Computed values

Crystal, Space group, Case, Theory, Remark, Result, experimental value
ordered Ta₂.₅Nb₀.₅Si₂, #83, -, DFT (PBEsol), -, bulk modulus 221 GPa, -
molybdenum rhenium sulfide MoReS₄, #6, "sheet, number of layers: 2", HSEsol, -, calculated band gap 0.82 eV, -
HfZrGe2O8, P-1, -, DFT (PBEsol), -, volume 10.9 Å³/atom, -
intermetallic Y₅Pd₄In, #123, -, r2SCAN meta-GGA, -, density of states within about 0.4 eV of the Fermi level 0.596 states/eV per atom, -
niobium vanadium oxide NbV₃O₈, #12, -, r2SCAN meta-GGA, -, mean distance from V to its 4 nearest neighbours 1.851 Å; mean distance from Nb to its 4 nearest neighbours 2.004 Å, -
Sb3O4Cl, P2/c, "neutral H interstitial, 32-atom cell, from the pure elements", PET-OMat-S (machine-learned potential), -, formation energy 0.42 eV, -
calcium yttrium zirconium nitride CaY₃Zr₂N₆, #12, "(100)-oriented surface, 7.1 Å slab", HSE12s, -, calculated band gap 0.00 eV, -
intermetallic Ti₆PtSn₂, #189, "point defect Tiᵢ⁰, supercell of 27 atoms", SCAN, -, density of states within about 0.4 eV of the Fermi level 0.982 states/eV per atom, -
intermetallic Ti₂CoCu, #99, "(110)-oriented surface, 4.3 Å slab", r2SCAN meta-GGA, -, magnetic moment 0.01 μB/atom, -
intermetallic Ti₂Au₂AlTl, #115, -, HISS, -, bulk modulus 131 GPa, -
SrNi₂As₂O₈, #148, "point defect Va_{Ni}⁰, supercell of 52 atoms", DFT (PBEsol), -, calculated widest gap near the Fermi level 0.744 eV; calculated gap between filled and empty levels 0.027 eV, -
NiAsO₄, #109, -, HSE06 hybrid DFT, doubtful: it includes the strain energy of another functional's geometry, formation energy -1.13 eV/atom, -
intermetallic Au₅Ag₄In₂, #55, "(100)-oriented surface, 10.5 Å slab", TASK, -, density of states within about 0.2 eV of the Fermi level 0.288 states/eV per atom, -
magnesium nickel oxide Mg₂Ni₃O₈, #12, "point defect Cl_{O} (next to 1 Mg and 2 Ni), 1 out of 16", HSE06 hybrid DFT, -, calculated gap between filled and empty levels 0.021 eV; net spin moment of the cell 1 μB; largest spin moment on one atom 0.641 μB, -
SrPdIn, Pnma, -, r2SCAN meta-GGA, -, density of states within about 0.4 eV of the Fermi level 0.496 states/eV per atom, -
SrCa2YPt, P4/mmm, "neutral Ca vacancy (site 2 of 2), 30-atom cell", HSE06 hybrid DFT, -, density of states within about 0.4 eV of the Fermi level 0.702 states/eV per atom, -
vanadium aluminum oxide VAl₄O₇, #63, "point defect Ti_{V}, 1 out of 4", r2SCAN+D3(BJ), -, calculated widest gap near the Fermi level 0.340 eV; calculated gap between filled and empty levels 0.340 eV, -
NbCrN, P4/nmm, "Co substituting for Cr, 1 in 8", r2SCAN meta-GGA, doubtful, lattice constant a 3.024 Å; lattice constant c 7.417 Å; mean distance from the doped site to its nearest neighbour 2.069 Å; change in volume per atom 1.819 %, -
iron palladium phosphide FePdP, #129, "(100)-oriented surface, 9.0 Å slab", r2SCAN+rVV10, -, surface energy 1.55 J/m2, -
Sc₈As₃Te₃Se, #166, "point defect Hᵢ⁰, supercell of 30 atoms", HSE06 hybrid DFT, -, density of states within about 0.4 eV of the Fermi level 0.417 states/eV per atom, -
barium indium telluride BaIn₂Te₄, #125, -, DFT (PBEsol), -, formation energy -0.75 eV/atom, -
HfSSe, #12, "sheet, number of layers: 2", rVV10, -, hole mass (harmonic mean over directions) 0.197 m_e, -
ordered Ge₀.₈Si₀.₂, #12, "point defect Ge_{Si}⁰, supercell of 30 atoms", HSE06@PBE, -, calculated widest gap near the Fermi level 0.913 eV; calculated gap between filled and empty levels 0.913 eV, "undoped Ge0.8Si0.2 (diamond, random alloy, Fd-3m): band gap 0.85 eV (300 K)"
magnesium rhodium silicide MgRhSi₂, #63, "(010)-oriented surface, 8.9 Å slab", DFT (PBEsol), -, surface energy 1.30 J/m2, -